DFT results

L10 NiCu(110) surface, 10.5 Å thick film by LDA (remark: doubtful: it includes the strain energy of another functional's geometry) => surface energy 2.46 J/m2
In<sub>2</sub>PAs (#115), Cd dopant on an In site, doped with 6.25% cadmium by PBEsol => lattice constant a 4.224 Å, lattice constant c 5.985 Å, mean distance from the doped site to its 4 nearest neighbours 2.575 Å, change in volume per atom -0.304 %
HfTi<sub>3</sub>N<sub>4</sub> (#123) by r²SCAN => density of states within about 0.4 eV of the Fermi level 0.406 states/eV per atom
Cu<sub>3</sub>Sn (#194), Pb dopant on a Sn site, doped with 16.7% lead by r²SCAN => lattice constant a 5.546 Å, lattice constant c 4.281 Å, mean distance from the doped site to its 12 nearest neighbours 2.808 Å, change in volume per atom 1.227 %
SiGe (#119) by PBEsol => lattice constant a 3.934 Å, lattice constant c 16.63 Å, density 3.899 g/cm³, mean distance to the nearest neighbour 2.396 Å, shortest distance between two atoms other than H 2.374 Å
ScSb<sub>3</sub>STe<sub>5</sub>, two-dimensional crystal by PBEsol (remark: doubtful) => ionization energy 4.68 eV
Pb<sub>6</sub>S<sub>3</sub>SeTe<sub>2</sub>(110) surface (#10), 11.5 Å thick film by r²SCAN => ionization energy 4.83 eV
L12 LiAl<sub>3</sub>(111) surface, 11.6 Å thick film by PBE+D3 => work function 4.17 eV
AuCu<sub>2</sub>AsSe<sub>2</sub>S<sub>2</sub> (#35) by PBE+D4 => formation energy -0.07 eV/atom
BaHgO2 (R-3m), (11-20) surface, 6.3 Å film by PBEsol+D3(BJ) => surface energy 0.73 J/m2
BaSrNb<sub>2</sub>O<sub>6</sub> (#139), In dopant on a Nb site, 1-in-6 replacement by LDA => substitution energy 3.19 eV
TiSiO4 (P2) by PBEsol => formation energy -2.95 eV/atom
Cd2PbHg3S3Se3 (P31m) by PET-OMat-S (machine-learned potential) => formation energy -0.36 eV/atom
BiSb<sub>3</sub>SeTe<sub>5</sub> (#8), neutral Te on the Sb site (site 2 of 3), 30-site supercell, all Δμ = 0 relative to the elemental phases by WC (remark: doubtful: it includes the strain energy of another functional's geometry) => formation energy 0.79 eV
Mo<sub>3</sub>TeSe<sub>5</sub>, two-dimensional crystal by WC (remark: doubtful) => electron affinity 3.67 eV
WMoSe4 (Pmma) by PBE+D3(BJ) => volume 19.8 Å³/atom
Pt<sub>2</sub>GeSi(010) surface (#11), 7.4 Å thick film by PBEsol (remark: doubtful: it includes the strain energy of another functional's geometry) => surface energy 1.62 J/m2
Y2BiO2 (I4/mmm) by PBE => density of states within about 0.4 eV of the Fermi level 0.127 states/eV per atom
WMo<sub>3</sub>Se<sub>4</sub>Te<sub>4</sub> (#156), neutral W self-interstitial, 36-site supercell, all Δμ = 0 relative to the elemental phases by PBE (remark: doubtful: it includes the strain energy of another functional's geometry) => formation energy 3.46 eV
MnZnS2 (P3m1), Ag substituting for Mn, 1 in 9 by PBEsol (remark: not the ground state; doubtful) => substitution energy 0.12 eV
Hf<sub>3</sub>ZrO<sub>8</sub> (#1) by SevenNet-0 (machine-learned potential) => transverse speed of sound in a polycrystal 3.133 km/s, elastic Debye temperature 456.8 K
YInAlGaO<sub>6</sub> (#146) by PBEsol => transverse speed of sound in a polycrystal 3.668 km/s, elastic Debye temperature 552.6 K
HfCoNiSi2 (I-4m2) by PBEsol => volume 13.1 Å³/atom
CdHgSTe(11-20) surface (#160), 8.9 Å thick film by PBE => surface energy 0.10 J/m2
NbSiAs (#129) by PBE => lattice constant a 3.509 Å, lattice constant c 7.953 Å, density 6.643 g/cm³, mean distance to the nearest neighbour 2.619 Å, shortest distance between two atoms 2.481 Å; vs measured: a = 3.491, c = 7.899 Å
SrGa2H2 (P-3m1), neutral H interstitial, 30-atom cell, from the pure elements by PBE+D4 (remark: doubtful: it includes the strain energy of another functional's geometry) => formation energy 1.07 eV
ZrTiO<sub>4</sub>(110) surface (#26), 10.8 Å thick film by PBE => surface energy 0.39 J/m2
Bi<sub>2</sub>InSbTe<sub>6</sub>, neutral Bi vacancy (site 1 of 2) in a sheet, 20-atom supercell by PBE (remark: doubtful: the moment doesn't fit the electron count, so bands are partly filled on this k-mesh) => net spin moment of the cell 0.555 μB, largest spin moment on one atom 0.087 μB
monoclinic KO3Cl (P21/m), (010) surface, 5.6 Å film by r²SCAN => mean distance to the nearest neighbour 1.717 Å, distance between the film's outermost nuclei 5.073 Å, shortest distance between two atoms 1.471 Å
wurtzite InN, neutral N vacancy, N-rich environment, 36 atoms per supercell by PBEsol => formation energy 1.57 eV
Au<sub>2</sub>CuSn<sub>3</sub>(10-10) surface (#164), 3.7 Å thick film by PET-OMAD-S (machine-learned potential) => surface energy 0.62 J/m2
B<sub>4</sub>N<sub>3</sub>P (#166), two-dimensional crystal, 1 layer thick by r²SCAN+D3(BJ) (remark: doubtful) => ionization energy 6.03 eV